{"formula": "CaCuP2O7", "sg": "P2_1/c", "xc": "HSE06", "lattice parameter a [Å]": 5.246, "cell length b [Å]": 8.079, "unit cell dimension c [Å]": 13.345, "angle between the a and c axes [degrees]": 111.09}
{"formula": "ZnB12O14(OH)10", "sg": "P2_1/c", "xc": "HSE06", "lattice parameter a [Å]": 11.638, "cell length b [Å]": 8.610, "unit cell dimension c [Å]": 8.707, "angle between the a and c axes [degrees]": 102.13}
{"formula": "Pb3(B3O7)(NO3)", "sg": "Pnma", "xc": "revPBE", "remark": "it relaxed far from the starting structure", "lattice parameter a [Å]": 10.903, "cell length b [Å]": 8.336, "unit cell dimension c [Å]": 11.570, "measured": "a = 10.348, b = 7.891, c = 11.212 Å (293 K, diffraction, on the paper's own axes)"}
{"formula": "sulvanite Cu3VS4", "sg": "P-43m", "xc": "AM05", "lattice parameter a [Å]": 5.344, "measured": "a = 5.37 Å (cubic, P-43m cell)"}
{"formula": "KH", "sg": "Fm-3m", "xc": "PBE+D3", "lattice parameter a [Å]": 5.585, "measured": "a = 5.708 Å (fcc)"}
{"formula": "Cs2MgSn3Se8", "sg": "P2_12_12_1", "xc": "PBEsol", "lattice parameter a [Å]": 7.892, "cell length b [Å]": 12.705, "unit cell dimension c [Å]": 18.384, "measured": "a = 7.905, b = 12.766, c = 18.474 Å (293 K, diffraction, on the paper's own axes)"}
{"formula": "FeB-type YPt", "sg": "Pnma", "xc": "PBE0", "lattice parameter a [Å]": 6.997, "cell length b [Å]": 4.538, "unit cell dimension c [Å]": 5.562}
{"formula": "D019 YAl3", "sg": "P6_3/mmc", "xc": "PBE+D3", "lattice parameter a [Å]": 6.183, "unit cell dimension c [Å]": 4.579, "measured": "a = 6.276, c = 4.582 Å"}
{"formula": "ThOTe", "sg": "P4/nmm", "xc": "SCAN", "lattice parameter a [Å]": 4.130, "unit cell dimension c [Å]": 7.646, "measured": "a = 4.117, c = 7.529 Å (100 K, diffraction)"}
{"formula": "Ag8GeS6", "sg": "Pna21", "xc": "rev-vdW-DF2", "remark": "it relaxed far from the starting structure", "lattice parameter a [Å]": 15.157, "cell length b [Å]": 7.454, "unit cell dimension c [Å]": 10.581, "measured": "a = 15.147, b = 7.469, c = 10.584 Å (powder X-ray diffraction, on the paper's own axes)"}
{"formula": "lorándite TlAsS2", "xc": "revPBE", "remark": "it relaxed far from the starting structure", "lattice parameter a [Å]": 6.663, "cell length b [Å]": 11.964, "unit cell dimension c [Å]": 15.767, "angle between the a and c axes [degrees]": 111.37}
{"formula": "rutile GeO2", "xc": "vdW-DF-cx", "lattice parameter a [Å]": 4.428, "unit cell dimension c [Å]": 2.889, "measured": "a = 4.394, c = 2.852 Å (rutile)"}
{"formula": "SrSn2Se4", "sg": "Fdd2", "xc": "PBEsol", "remark": "it relaxed far from the starting structure", "lattice parameter a [Å]": 20.862, "cell length b [Å]": 21.022, "unit cell dimension c [Å]": 14.794, "measured": "a = 21.892, b = 21.893, c = 13.547 Å (293 K, diffraction, on the paper's own axes)"}
{"formula": "Y5Pb3", "sg": "P6_3/mcm", "xc": "LDA", "lattice parameter a [Å]": 8.863, "unit cell dimension c [Å]": 6.476}
{"formula": "Hg3Se2Br2", "sg": "C2/m", "xc": "r2SCAN0", "lattice parameter a [Å]": 17.909, "cell length b [Å]": 9.542, "unit cell dimension c [Å]": 9.851, "angle between the a and c axes [degrees]": 90.63, "measured": "a = 17.529, b = 9.408, c = 9.775 Å (on the paper's own axes)"}
{"formula": "B2 RuAl", "sg": "Pm-3m", "xc": "r²SCAN", "lattice parameter a [Å]": 2.986, "measured": "a = 2.992 Å (quoted from Fleischer et al.)"}
{"formula": "LaIn3", "sg": "Pm-3m", "xc": "r²SCAN", "lattice parameter a [Å]": 4.768, "measured": "a = 4.739 Å"}
{"formula": "BiMg2VO6", "sg": "Pnma", "xc": "PBE+U", "lattice parameter a [Å]": 12.451, "cell length b [Å]": 5.511, "unit cell dimension c [Å]": 7.998}
{"formula": "CdI2-type MgI2", "sg": "P-3m1", "xc": "revPBE", "remark": "it relaxed far from the starting structure", "lattice parameter a [Å]": 4.267, "unit cell dimension c [Å]": 9.494, "measured": "a = 4.148, c = 6.894 Å (hexagonal)"}
{"formula": "CoSn-type RhPb", "xc": "HSE06+D3", "lattice parameter a [Å]": 5.597, "unit cell dimension c [Å]": 4.372, "measured": "a = 5.678, c = 4.428 Å (CoSn type, X-ray diffraction)"}
{"formula": "ErCl3", "sg": "C2/m", "xc": "PBE", "lattice parameter a [Å]": 6.903, "cell length b [Å]": 11.947, "unit cell dimension c [Å]": 7.196, "angle between the a and c axes [degrees]": 108.19}
{"formula": "B1 CrN", "xc": "PBE+U", "lattice parameter a [Å]": 4.203, "measured": "a = 4.148 Å (NaCl type)"}
{"formula": "LaAu", "sg": "Pnma", "xc": "SCAN", "lattice parameter a [Å]": 7.613, "cell length b [Å]": 4.826, "unit cell dimension c [Å]": 5.894, "measured": "a = 7.605 Å (single crystal, 295 K, single-crystal X-ray diffraction, on the paper's own axes)"}
{"formula": "perovskite KNiF3", "xc": "PBE", "lattice parameter a [Å]": 4.060, "measured": "a = 4.011 Å (cubic, single crystal, 295.6 K, X-ray Bond technique)"}
{"formula": "CsBi4Te6", "sg": "C2/m", "xc": "optB88-vdW", "lattice parameter a [Å]": 52.474, "cell length b [Å]": 4.450, "unit cell dimension c [Å]": 14.569, "angle between the a and c axes [degrees]": 101.33, "measured": "a = 51.92, b = 4.402, c = 14.512 Å (single crystal, 293 K, single-crystal X-ray diffraction, on the paper's own axes)"}
{"formula": "cubic CsPbCl3", "sg": "Pm-3m", "xc": "optB88-vdW", "lattice parameter a [Å]": 5.662, "measured": "a = 5.605 Å (diffraction)"}
{"formula": "Ruddlesden–Popper Sr3Ti2O7", "sg": "I4/mmm", "xc": "SCAN", "lattice parameter a [Å]": 3.890, "unit cell dimension c [Å]": 20.315, "measured": "a = 3.899, c = 20.4 Å (diffraction)"}
{"formula": "Rh", "sg": "Fm-3m", "xc": "optB88-vdW", "lattice parameter a [Å]": 3.833, "measured": "a = 3.804 Å (cF4)"}
{"formula": "SmScO3", "sg": "Pnma", "xc": "PBE0", "lattice parameter a [Å]": 5.761, "cell length b [Å]": 7.965, "unit cell dimension c [Å]": 5.509, "measured": "a = 5.759, b = 7.963, c = 5.528 Å (orthorhombic perovskite, Pnma setting, powder X-ray diffraction, on the paper's own axes)"}
{"formula": "Li2BeF4", "sg": "R-3", "xc": "r2SCAN+rVV10", "lattice parameter a [Å]": 13.199, "unit cell dimension c [Å]": 8.824, "measured": "a = 13.29, c = 8.91 Å (Be2SiO4 type, single crystal, hexagonal cell, single-crystal X-ray diffraction)"}
{"formula": "AgPd(IO3)3", "sg": "P-1", "xc": "r2SCAN+D3", "lattice parameter a [Å]": 7.210, "cell length b [Å]": 7.990, "unit cell dimension c [Å]": 8.564, "interaxial angle alpha [degrees]": 63.13, "angle between the a and c axes [degrees]": 76.12, "angle between the a and b axes [degrees]": 82.28}
{"formula": "Mo5Ge3", "sg": "P63/mcm", "xc": "PBE", "lattice parameter a [Å]": 7.452}